Simulation summary

PBEsol gives tetragonal Hf7 O16 Sn1 in I-4m2, no. 119 a formation energy of -3.28 eV per atom.
r2SCAN predicts that orthorhombic Ba1 In1 O1 in Pbcm, no. 57 has a formation energy of -1.79 eV per atom.
r2SCAN+rVV10 predicts that Sn3IrF3 in Im-3 has a formation energy of -1.77 eV per atom.
HSE06 predicts that Ga(SeO4)F in Pnma has a formation energy of -1.31 eV per atom.
r2SCAN predicts that monoclinic B5 Ta3 W2 in C2/c, no. 15 has a formation energy of -0.69 eV per atom.
r2SCAN gives Cs7Rb2OTe in Cmcm a formation energy of -0.60 eV per atom.
r2SCAN predicts that tetragonal Al2 C1 Pr1 Re2 in P4/mmm, no. 123 has a formation energy of -0.31 eV per atom.
r2SCAN predicts that orthorhombic Al1 N2 Si1 Ti4 in Pmma, no. 51 has a formation energy of -1.31 eV per atom.
As measured, SnWO4 (phase not stated) has a formation enthalpy of -1163 kJ/mol (298 K). r2SCAN+rVV10 predicts that SnWO4 in P-1 has a formation energy of -2.00 eV per atom.
r2SCAN gives AgS in F-43m a formation energy of 0.12 eV per atom.
r2SCAN gives orthorhombic C2 Mn1 Y1 in Cmcm, no. 63 a formation energy of -0.35 eV per atom.
r2SCAN gives PdPt4S5 in P42/m a formation energy of -0.53 eV per atom.
vdW-DF3-opt2 predicts that monoclinic Nb1 S4 Te1 in P2_1/c, no. 14 has a formation energy of -0.56 eV per atom.
HSE06+D3 predicts that SbSiSe3 in P21/c has a formation energy of -0.35 eV per atom.
When LiCuO (I4/mmm) is measured, the formation enthalpy is -391.1 kJ/mol (powder, 298 K, HCl solution calorimetry at room temperature). r2SCAN+U predicts that LiCuO in I4/mmm has a formation energy of -1.37 eV per atom.
Experimentally, BaC2 (I4/mmm) has a formation enthalpy of -74.9 kJ/mol, or -0.259 eV/atom (298.15 K). r2SCAN+rVV10 gives CaC2-type BaC2 a formation energy of -0.08 eV per atom.